formula, symmetry, case, theory, result, experiment
ZrNiSi2, "Pmn21, #31", "(010) surface, d_slab = 5.7 Å", DFT-LDA, E_vac − EF 3.18 eV, -
TiMoN2, "P-3m1, #164", -, DFT (PBEsol), volume per atom 9.6 A^3/atom, -
ZrTa2C3, "P-3m1, #164", -, DFT (PBEsol), unit-cell parameter a 3.186 Å; c-axis length 7.824 Å; ρ_calc 11.81 g/cc; average nearest-neighbor distance 2.239 Å; shortest interatomic distance 2.222 Å, -
epsilon-Ag3Sn, -, "(100) surface, d_slab = 9.8 Å", DFT (PBE), average DOS within approximately ±0.2 eV of the Fermi level 0.277 states/eV per atom, -
Fe2CoNi, "P4/mmm, #123", "(110) surface, d_slab = 8.2 Å", DFT (PBE), E_vac − EF 4.71 eV, -
KAlF4 (potassium tetrafluoroaluminate), "P4/mbm, #127", -, HSE06 hybrid DFT, calculated band-gap energy 9.47 eV, -
CsMnI3 (cesium manganese iodide), "P63/mmc, #194", -, DFT (PBEsol), max. atomic spin moment ms 4.340 μB, "ordered moment 3.7 μB (powder, for Mn, neutron diffraction)"
Ta2Si (ditantalum silicide), "I4/mcm, #140", -, WC, average DOS within approximately ±0.4 eV of the Fermi level 0.594 states/eV per atom, -